Computed values

KCd4P3 (R-3m)
functional: hybrid DFT (HSE06)
calculated smallest direct band-gap energy E$_g$,dir: 0.62 eV

aluminum-doped 4H-SiC with a doping concentration of 10^17.8 cm⁻³, annealed at 1200 °C after growth at 1450 °C, an anion share of 1 and a hydrogen pressure of 10^−1 bar
functional: VASP (PBEsol with hybrid band edges)
remark: hydrogen from H2 or its compound with the anion, whichever gives it the lower chemical potential
log10 hole carrier concentration (cm-3): 15.75
compensating charge density (log10 of the value in cm⁻³): 12.65
supersaturation expressed as a chemical potential difference: -0.851 eV

CaPd$_2$Si$_2$(103) surface (I4/mmm)
functional: DFT (r2SCAN)
work function: 3.90 eV

Cs$_4$Mo$_3$O$_{10}$(OH)$_2$ (P1)
functional: DFT (r2SCAN)
mass density: 3.98 g/cm³
decomposition energy ΔE$_d$ (compound minus competing phases): 20 meV per atom
cohesive energy: 4.85 eV per atom

YAlSi (Cmcm)
functional: DFT (r2SCAN)
volume: 19.6 A^3/atom
expt.: volume 19.57 Å³/atom (diffraction)

RbSrCl3 (Pnma, #62)
functional: r²SCAN+rVV10
calculated energy gap: 5.78 eV

YCu$_2$O$_2$Cl (Cmmm)
functional: DFT (r2SCAN)
mass density: 4.63 g/cm³
cohesive energy: 5.03 eV per atom

SrBe$_3$O$_4$ (P$\bar{6}$2c)
functional: r²SCAN+rVV10
mass density: 3.67 g/cm³
decomposition energy ΔE$_d$ (compound minus competing phases): -4 meV per atom
cohesive energy: 6.16 eV per atom

Ca$_2$ThZrSb$_2$ (P$\bar{4}$m2)
functional: DFT (r2SCAN)
volume: 29.5 A^3/atom

TbAl2 (Fd-3m)
functional: DFT (r2SCAN)
mass density: 5.84 g/cm³
decomposition energy ΔE$_d$ (compound minus competing phases): -91 meV per atom
DOS(E$_F$): 0.73 per eV per atom
expt.: density 5.807 g/cm³ (X-ray density)

LuCu$_4$Al$_8$ (I4/mmm), point defect H$_{i}$
functional: DFT (r2SCAN)
interstitial hydrogen binding energy: -0.74 eV
ΔV$_{rel}$(H_i): 2.7 Å3
change in total magnetic moment of the cell on adding one H atom: 0.00 Bohr magnetons

SiO$_2$ with the TON framework (T = 313 K, p = 5.5 bar)
functional: PBE-D3(BJ)
energy relative to quartz: 7.45 kJ/mol per T

BaRh$_2$B$_2$(001) surface (I4/mmm)
functional: DFT (PBE)
work function: 1.92 eV

LaSmThAl$_6$ (P6mm)
functional: DFT (r2SCAN)
remark: 4f moments left out
magnetic moment: 0.00 μ_B/atom

RhPbP (P4/nmm)
functional: DFT (r2SCAN)
E$_{form}$: -0.32 eV per atom

MoSe$_2$ grown in a hydrogen ambient (10^−3.5 bar, 1100 °C, anion share 0.3) with Nb at a doping level of 10^20.7 cm⁻³ and given a post-growth anneal at 425 °C
functional: VASP (PBEsol)
log10 hole carrier concentration (cm-3): 20.70
acceptor binding energy: 0.0840 eV
log₁₀(solubility/cm⁻³): 21.13
supersaturation expressed as a chemical potential difference: -0.308 eV